formula & symmetry & system & functional & remark & result & experiment \\
\hline
(001) SrLaCo surface & Cmcm & 9.8 Å film & r²SCAN+SOC & - & electronic density of states near the Fermi level (within about 0.2 eV) 0.900 states/eV per atom & - \\
wolframite InTaO$_{4}$ & P2/c & - & MS2 & - & formation energy -2.5 eV per atom & - \\
Cd4SSe2Te & I-42m & - & HISS & - & calculated minimum direct energy gap 1.879 eV; m$_{h}$* (harmonic average over directions) 0.338 m_e & - \\
(100) Pd$_{7}$CuP$_{2}$ surface & I4/mmm & 5.8 Å film & LDA & - & workfunction 5.0 eV & - \\
CsAuTe & - & slab cut parallel to the (001) plane, about 14 Å thick & HSE12s & - & ionization potential 4.0 eV & - \\
MgGa$_{2}$SnO$_{6}$ & P$\bar{3}$m1 & neutral Sn-site vacancy, 40-atom cell, from the pure elements & mBEEF & doubtful: it includes the strain energy of another functional's geometry & E$_{f}$ 9.9 eV & - \\
(10$\bar{1}$0) BaPdAg$_{2}$In$_{4}$ surface & R$\bar{3}$m & 5.4 Å film & optPBE-vdW & - & electronic density of states near the Fermi level (within about 0.2 eV) 0.481 states/eV per atom & - \\
Ti$_{4}$CoCu$_{3}$ & P4mm & Mg substitutional on Ti (site 1 of 3), 1 in 16 & vdW-DF-cx & - & electronic density of states near the Fermi level (within about 0.4 eV) 0.969 states/eV per atom; spin polarisation of the electronic states near the Fermi level -8.89 %; total magnetic moment per cell 1.509 μ_B; maximum atom-resolved spin moment 0.508 μ_B & - \\
(11$\bar{2}$0) Zr$_{2}$GaC surface & R$\bar{3}$m & 9.9 Å film & LDA & - & electronic density of states near the Fermi level (within about 0.2 eV) 0.663 states/eV per atom & - \\
TiMo2Ge6 & C222 & - & LDA & - & electronic density of states near the Fermi level (within about 0.4 eV) 0.408 states/eV per atom & - \\
B2 ScZn & - & - & r²SCAN+D3(BJ)-ATM & - & formation energy -0.4 eV per atom & formation enthalpy = -83 kJ/mol (298 K, high-temperature direct synthesis calorimetry) \\
Zr2Sn3S3Se7 & Cm & - & LDA & - & electronic density of states near the Fermi level (within about 0.4 eV) 0.257 states/eV per atom & - \\
Cu$_{3}$In & C2/m & Al substitutional on In, 1 in 8 & r2SCAN & - & energy of substitution -0.7 eV & - \\
ScTi$_{3}$Co$_{6}$Ni$_{2}$ & R3m & - & r2SCAN & doubtful & net magnetic moment μ 0.5 Bohr magnetons per atom & - \\
(010) Ba$_{4}$Bi$_{2}$S surface & C2/m & 9.6 Å film & HSE06 & - & calculated minimum direct energy gap 0.447 eV & - \\
MgCdZn4S6 & P3m1 & neutral S vacancy (site 4 of 6), 36-atom cell, from the pure elements & BLYP & doubtful: it includes the strain energy of another functional's geometry & E$_{f}$ 3.9 eV & - \\
Ge$_{2}$As$_{2}$Te$_{5}$ & P$\bar{3}$m1 & - & HSE06 & - & calculated largest gap near E$_{F}$ 0.533 eV; calculated highest occupied to lowest unoccupied eigenvalue gap 0.533 eV & - \\
Mg3AlB8 & P6/mmm & neutral H interstitial, 48-atom cell, from the pure elements & PBEsol+D3 & doubtful: it includes the strain energy of another functional's geometry & E$_{f}$ 0.5 eV & - \\
A15 Nb$_{3}$Te & - & In substitutional on Nb, 1 in 24 & r2SCAN & - & electronic density of states near the Fermi level (within about 0.4 eV) 0.568 states/eV per atom & - \\
AlGeLaO5 & #15 & v_O^0 (next to 2 Al), 32-site supercell, all Δμ = 0 relative to the elemental phases & HSE06 & - & E$_{f}$ 6.8 eV & - \\
Ru$_{3}$Al$_{5}$ & P4/mmm & - & r2SCAN & - & electronic density of states near the Fermi level (within about 0.4 eV) 0.212 states/eV per atom & - \\
(010) KTaO$_{3}$ surface & C2/c & 10.6 Å film & HSE06 & - & E$_{vac}$ − E$_{CBM}$ 2.1 eV & - \\
Mg$_{5}$Pd$_{6}$Sn & P2/m & Au substitutional on Pd (next to 7 Mg, 6 Pd and 1 Sn), 1 in 12 & r2SCAN & - & energy of substitution 0.3 eV & - \\
(10$\bar{1}$0) FrKI$_{2}$ surface & R$\bar{3}$m & 9.0 Å film & r2SCAN & - & surface energy σ 0.2 J/m2 & - \\
(11$\bar{2}$0) Zr$_{2}$TiNbN$_{4}$ surface & P$\bar{6}$m2 & 7.6 Å film & HSE06 & - & electronic density of states near the Fermi level (within about 0.2 eV) 0.295 states/eV per atom & - \\
(11$\bar{2}$0) Co$_{2}$MoSi$_{3}$ surface & R3m & 9.5 Å film & vdW-DF3-opt2 & - & workfunction 4.9 eV & - \\
LaCu$_{4}$In & F$\bar{4}$3m & - & PBEsol & - & G$_{VRH}$ 42.38 GPa; VRH-averaged elastic modulus E 112.2 GPa; c$_{11}$ 149.7 GPa; c$_{12}$ 84.75 GPa; c$_{44}$ 50.63 GPa & - \\
(010) Ga$_{3}$PAs$_{2}$ surface & Cmc2$_{1}$ & 10.2 Å film & PBEsol+D3(BJ) & - & calculated minimum direct energy gap 1.141 eV & - \\
(010) LaO$_{2}$ surface & C2/m & 8.2 Å film & HSE06 & - & E$_{vac}$ − E$_{CBM}$ 0.8 eV & - \\
BC8 Si & - & substitutional Pd, 1 in 64 & r2SCAN & - & calculated highest occupied to lowest unoccupied eigenvalue gap 0.000 eV & - \\
(001) Sc$_{3}$Se$_{2}$S surface & Immm & 22.8 Å film & PBEsol & - & surface energy σ 0.8 J/m2 & - \\
ordered Mg$_{0.2}$Cd$_{0.8}$O & I$\bar{4}$ & - & SevenNet-l3i5 (machine-learned potential) & - & lowest zone-centre optic mode frequency (negative when imaginary) 82.31 1/cm & - \\